With RS-DDH, we obtain for C substituting for Sn (site 1 of 2) in Sn3Si5 [I-42m] (1 in 15) a theoretical widest gap in the density of states around E_F of 0.892 eV and a theoretical energy gap between occupied and unoccupied states of 0.892 eV.

Calculations on Ge9Si7 [Cm, #8] with DFT-LDA yield a theoretical widest gap in the density of states around E_F of 0.418 eV and a theoretical energy gap between occupied and unoccupied states of 0.418 eV.

Calculations on palladium at the molybdenum position (Pd_Mo) in molybdenum(VI) oxide-II (1 out of 8) with DFT-LDA (remark: doubtful) yield a theoretical widest gap in the density of states around E_F of 0.319 eV. When undoped MoO3 (orthorhombic alpha-MoO3, Pnma) is measured, the band gap is 3.2 eV.

With DFT (r2SCAN), we obtain for silicon at the oxygen position (Si_O) (next to 1 Mg and 2 Mo) in wolframite-type magnesium molybdate (1 out of 16) (remark: doubtful) a theoretical widest gap in the density of states around E_F of 0.782 eV. When undoped MgMoO4 (C2/m) is measured, the band gap is 4.97 eV (single crystal, optical absorption edge).

With TPSS, we obtain for a neutral vacant oxygen site (Vac_O) (next to 2 Si) in HfSnSi2O8 [Cmmm, #65] (simulation box of 24 atoms) a theoretical widest gap in the density of states around E_F of 1.054 eV and a theoretical energy gap between occupied and unoccupied states of 0.542 eV.

Calculations on a neutral vacant selenium site (Vac_Se) (site 5 of 6) in Cd7ZnS2Se6 [Pm, #6] (simulation box of 32 atoms) with r²SCAN0+SOC yield a theoretical widest gap in the density of states around E_F of 2.380 eV and a theoretical energy gap between occupied and unoccupied states of 2.380 eV.

With hybrid DFT (HSE06), we obtain for Ti5Pt5Ge2Si3 [Imm2, #44] a theoretical widest gap in the density of states around E_F of 1.671 eV and a theoretical energy gap between occupied and unoccupied states of 1.671 eV.

With HSE06+D3(BJ), we obtain for Ga8Te4Se3S [P1, #1] a theoretical widest gap in the density of states around E_F of 0.841 eV and a theoretical energy gap between occupied and unoccupied states of 0.841 eV.

With MN12-SX, we obtain for a neutral arsenic-on-aluminum antisite (As_Al) (site 2 of 5) in Ga2Al5P5As2 [Cm, #8] (simulation box of 28 atoms) a theoretical widest gap in the density of states around E_F of 0.682 eV and a theoretical energy gap between occupied and unoccupied states of 0.568 eV.

Calculations on tin at the thallium position (Sn_Tl) in Na2TlFeO4 [P2/m, #10] (1 out of 4) with DFT (r2SCAN) yield a theoretical widest gap in the density of states around E_F of 1.120 eV and a theoretical energy gap between occupied and unoccupied states of 0.000 eV.

Calculations on a neutral barium self-interstitial (Ba_i) in BaSrGeO4 [P2_1/m, #11] (simulation box of 28 atoms) with HSEsol yield a theoretical widest gap in the density of states around E_F of 3.696 eV and a theoretical energy gap between occupied and unoccupied states of 3.696 eV.

With DFT (r2SCAN), we obtain for magnesium at the germanium position (Mg_Ge) (6-fold site) in titanite-type CaGe2O5 [C2/c, #15] (1 out of 8) (remark: doubtful: the cells may differ in a second way, such as a distortion that only some of them made, so their differences needn't come from the stated change) a theoretical widest gap in the density of states around E_F of 2.848 eV.

With hybrid DFT (HSE06), we obtain for cerium at the barium position (Ce_Ba) in orthorhombic BTO (1 out of 6) (remark: doubtful: the moment doesn't fit the electron count, so bands are partly filled on this k-mesh) a theoretical widest gap in the density of states around E_F of 2.424 eV, a theoretical energy gap between occupied and unoccupied states of 0.000 eV, a total magnetic moment per cell of 0.750 Bohr magnetons and a highest spin magnetic moment among all atomic sites of 0.962 Bohr magnetons. Experiment gives undoped BaTiO3 (perovskite, P4mm) a band gap of 3.22 eV.

With DFT-LDA, we obtain for a neutral Se vacancy (next to 1 Ag, 2 Na and 3 Y) in NaY2AgSe4 [P2/m] (32-atom cell) a theoretical widest gap in the density of states around E_F of 1.548 eV and a theoretical energy gap between occupied and unoccupied states of 1.548 eV.

With WC, we obtain for a neutral hydrogen interstitial defect (H_i) in Tl2InBiBr6 [R3, #146] (simulation box of 30 atoms) a theoretical widest gap in the density of states around E_F of 0.710 eV and a theoretical energy gap between occupied and unoccupied states of 0.232 eV.

With DFT-LDA, we obtain for indium at the tin position (In_Sn) (site 2 of 3) in HfSn3S8 [Pm, #6] (1 out of 6) a theoretical widest gap in the density of states around E_F of 0.363 eV and a theoretical energy gap between occupied and unoccupied states of 0.000 eV.